* HfTiWN3 (P3m1): DFT (PBEsol) DOS within ~0.2 eV of EF 0.433 states/eV per atom
* Ag2Li2Ta3NbO12 (R3), +0.8% biaxial strain in the (0001) plane: PET-OMat-S (machine-learned potential) elastic strain energy 0.908 meV per atom, mean in-plane normal stress in the tension-positive convention 1.516 GPa
* tetragonal CoNi4Si10 (I4/mmm), (001) biaxial strain, ε = -0.5%: DFT (PBE) DOS within ~0.4 eV of EF 0.251 states/eV per atom, elastic strain energy 0.389 meV per atom, mean in-plane normal stress in the tension-positive convention -0.595 GPa
* rhombohedral BiInSb2Te6 (R3m), under an applied pressure of 2 GPa: PBE+D3(BJ) cell length a 4.249 Å, lattice constant c 58.12 Å, crystallographic density Dx 7.305 g/cc, average nearest-neighbor distance 2.998 Å
* CdTiO3 (Pnma): PBE+U calculated Eg 2.5 eV; vs experiment: band gap = 2.8 eV (powder, diffuse reflectance)
* orthorhombic PbSnPF (Amm2): DFT (r2SCAN) DOS within ~0.2 eV of EF 0.193 states/eV per atom, Fermi-surface average of vF 5.323 10⁵ m/s
* monoclinic SbTaS4 (Cm): DFT-LDA wavenumber of the lowest-lying optical phonon at the Brillouin zone centre (negative if imaginary) 46.07 cm^-1
* monoclinic TaNbO5 (Cm), (001) biaxial strain, ε = -1.5%: HSE06@PBE calculated minimum direct band gap 4.951 eV
* rhombohedral SrZrPd4As2 (R-3m), under an applied pressure of 2 GPa: DFT (PBEsol) DOS within ~0.2 eV of EF 0.203 states/eV per atom
* trigonal ordered Mo0.5W0.5N (P-3m1), uniaxially strained by -1.2% along [0001]: DFT-LDA DOS within ~0.2 eV of EF 0.442 states/eV per atom, Fermi-surface average of vF 7.253 10⁵ m/s
* trigonal InSc2N3 (P3m1), lattice parameters set to InGa2N3 values: mBJ me* 0.45 m₀
* rhombohedral Be3Cd2Zn2S7 (R3m): DFT (PBEsol) harmonic average of the effective mass of holes over crystal directions 0.707 m₀
* AlN (P-6m2): GW (G₀W₀@PBE) calculated Eg 2.8 eV; vs experiment: AlN (adamantine, P63mc): band gap = 6.2 eV (300 K)
* Ga5Al3Se8 (P3m1): PBEsol+D3(BJ) me* 0.52 m₀
* monoclinic Zr3Ti4N7 (C2/m), +1.6% [001] uniaxial strain, lateral dimensions fixed: r²SCAN+SOC DOS within ~0.4 eV of EF 0.403 states/eV per atom
* MnZnSn2O6 (R3): DFT (PBE) volume per atom 12 Å³ per atom